First-principles data

Calculations on Al₄NPAs₂ [P4̄m2] with N12-SX yield a computed Eg of 1.40 eV. With PBEsol+DMFT, we obtain for orthorhombic MnCoSi (+2% [010] uniaxial strain) a maximum dynamically screened moment of a d shell in the paramagnetic state of 2.994 μB and an instantaneous d-shell moment (maximum over sites) of 3.270 μB. Calculations on ordered AlZrSe₁.₅S₁.₅ [Pm] with MACE-MPA-0 (machine-learned potential) yield a Hill-averaged shear modulus GH of 31.26 GPa, an E_Hill of 77.63 GPa, a VRH Poisson's ratio of 0.242, a longitudinal wave velocity of the polycrystalline aggregate of 4.553 km s⁻¹, an isotropic aggregate VS of 2.657 km s⁻¹ and a θD^el of 316.2 K. With HSE06, we obtain for CsYS₂ [R3̄m] a computed direct band gap of 3.706 eV and a directionally averaged hole effective mass (harmonic mean) of 0.586 m_0. Calculations on BaPb [P-1] with SevenNet-0 (machine-learned potential) yield a bulk modulus of 21 GPa. With PBEsol, we obtain for ZrSn₃O₈ [Cm] a formation energy per atom of -2.09 eV per atom. Calculations on Sc₃AuGa₃Ge₂ [P6̄2m] with HSE12s yield a computed Eg of 0.00 eV. Calculations on HgZn₅S₅Se [P3m1] (-2.4% strain along the [0001] axis, no transverse cell relaxation) with LDA yield a strain energy Es of 5.916 meV per atom and a uniaxial stress (tension positive) of -3.777 GPa. Calculations on delta-AuSn [P6₃/mmc] ((0001) biaxial strain, ε = +2%) with PBEsol yield a V/N of 23.1 Å³/atom. Measurements on unstrained AuSn (P63/mmc) find a volume of 22.35 Å³/atom (diffraction). Calculations on L12 ZrPt₃ [Pm3̄m] with PBEsol yield a density of electronic states g(E) within roughly 0.2 eV on either side of the Fermi level of 0.162 states/eV per atom. With r2SCAN, we obtain for Yb₂PdPtSb₂ [P4̄m2] a Hill-averaged shear modulus GH of 37.03 GPa, an E_Hill of 97.51 GPa, an elastic tensor component C11 of 137.7 GPa, an elastic tensor component C12 of 65.90 GPa, an elastic tensor component C13 of 62.42 GPa and an elastic tensor component C33 of 140.5 GPa. With rMS-RPBEl, we obtain for Li₂US₃ [C2/m] a magnetic moment of 0.33 μ_B/atom.